* MgHo$_2$Se$_4$ [Fd$\bar{3}$m]: HSE06 (remark: 4f levels left out) calculated least direct gap 2.14 eV
* CuS [F-43m], (210) surface: r2SCAN work function 5.8 eV
* Ca3NPo [Pm-3m]: r²SCAN+rVV10 (remark: the magnetic order is undecided) net moment 0.1 μB/atom
* WHgO$_4$ [C2/c]: r²SCAN+rVV10 energy of formation -1.7 eV/atom; vs lab value: formation enthalpy = -937 kJ/mol (298 K)
* Pd$_3$Zn layer on the (111) face of rhodium held at 285 °C: our DFT code (PBE) lowest exchange energy with the second layer 0.37 eV, CO adsorption energy -1.60 eV, M-CO stretch of atop CO 435 cm⁻¹, C-O stretch of atop CO 2055 cm⁻¹
* face-centered cubic Rh(111) slab: PBE surface energy 2.0 J/m2
* ZrCa$_2$HO$_2$ [P4/nmm]: r²SCAN+rVV10 density 4.17 g/cm³, energy above competing phases 160 meV/atom, cohesive energy 5.27 eV/atom, states at Fermi level 0.04 per eV per atom
* Al$_2$Cu$_2$SeS$_3$ [Cmm2]: HSE06+D3 calculated band gap 2.5 eV
* 10 µm, 2×10¹⁵ cm⁻³ doped 2H-BP drift layer: PBE bands corrected to HSE06 with PBE electron-phonon scattering, in an energy-diffusion equation field at which electrons ionise 10⁴ times per cm 1.14 MV/cm
* PrPt4B [P6/mmm]: r2SCAN (remark: 4f moments left out) net moment 0.0 μB/atom
* ReNaN$_2$ [P6$_3$/mmc], start: r²SCAN: G0W0@r²SCAN least direct gap by G0W0 from r2SCAN 2.79 eV, excess of the least direct gap over the band gap by G0W0 from r2SCAN 1.78 eV
* MnICl [P3m1]: r²SCAN+rVV10 density 4.32 g/cm³, energy above competing phases 51 meV/atom, cohesive energy 3.26 eV/atom
* CaSnS2 [P21/c]: r²SCAN+rVV10 net moment 0.0 μB/atom
* TlCu3S2 [P-3m1]: r²SCAN+rVV10 density 5.77 g/cm³, energy above competing phases 56 meV/atom, cohesive energy 3.72 eV/atom
* Nb$_3$ICl$_6$ [I4/mmm]: r²SCAN+rVV10 energy of formation -1.4 eV/atom
* Ag3Pd/Ag(111) at +1.5% strain, 170 °C: VASP (RPBE) d-band centre -3.55 eV, lowest exchange energy with the second layer -0.24 eV, CO adsorption energy -1.02 eV, M-CO stretch of atop CO 425 cm⁻¹, CO coverage 0.098 ML
* Zn$_3$Cs$_2$S$_4$ [Ibam]: r2SCAN calculated least direct gap 3.45 eV
* Ca$_9$Sr$_2$O$_{11}$ [P$\bar{1}$]: r2SCAN energy of formation -3.2 eV/atom
* HfO2: monoclinic HfO2 with 1 Al and 1 H added, and 1 Hf and 2 O removed, structure 96b598: r2SCAN energy from the start -3.49 eV
* In$_3$Zr [I4/mmm]: r2SCAN volume 22 Å³/atom
* Li$_3$Cs$_4$F$_7$ [P321], temperature: 300: self-consistent phonons (a learned potential corrected by r²SCAN, on DFT's structure as the potential relaxed it when warm) lowest static frequency in the superlattice at 300 K by SCPH in a potential corrected to r2SCAN 15 cm⁻¹, static frequency of the softest mode that doubles the cell at 300 K by SCPH in a potential corrected to r2SCAN 15 cm⁻¹, static frequency of the lowest optical mode at Γ at 300 K by SCPH in a potential corrected to r2SCAN 28 cm⁻¹, static frequency of the lowest optical mode at Γ, if it's polar, at 300 K by SCPH in a potential corrected to r2SCAN 28 cm⁻¹, anharmonicity σ, with zero-point motion, at 300 K by SCPH in a potential corrected to r2SCAN 0.38, vibrational free energy at 300 K by SCPH in a potential corrected to r2SCAN -18.5 meV per atom
* Na$_2$O$_2$ [P6$_3$/mmc], H$_{\mathrm{i}}$: r²SCAN, against HSE06's band edges defect's donor level, below the conduction-band bottom 3.90 eV, interstitial hydrogen's acceptor level above the valence-band top 1.29 eV, defect's deepest level, from the nearer band edge 1.29 eV
* SiO2: α-quartz with 1 N added and 2 O removed, in charge state +1, structure 03a993: our DFT code (PBEsol) energy from the start 2.84 eV
* InPt$_2$Y$_2$Lu$_3$ [Cmcm]: r2SCAN volume 24 Å³/atom
* Ru$_2$BaGe$_2$(111) slab [Fddd]: PBE surface energy 1.0 J/m2
* fluorite CeO$_2$: HSE06 calculated least direct gap 3.67 eV, calculated band gap with spin-orbit coupling 3.46 eV; vs lab value: smallest direct gap = 3.27 eV (cubic fluorite, powder, UV-vis absorption), band gap = 3.2 eV (fluorite, single crystal, UV-visible absorption)
* Pd$_3$MgB(100) slab [Pm$\bar{3}$m]: r2SCAN surface energy 1.2 J/m2
* KLiY2O4 [P2/m]: r2SCAN volume 15 Å³/atom
* Sn$_2$AgIrLa [P4/nmm]: r2SCAN volume 23 Å³/atom
* ZnIr$_3$B$_2$ [I$\bar{4}$m2]: r2SCAN volume 12 Å³/atom
* adamite (Zn$_2$AsO$_5$H): r²SCAN+rVV10 net moment 0.0 μB/atom
* La$_4$Na$_3$K$_3$O$_9$ [R3m]: r2SCAN density 4.47 g/cm³, cohesive energy 5.06 eV/atom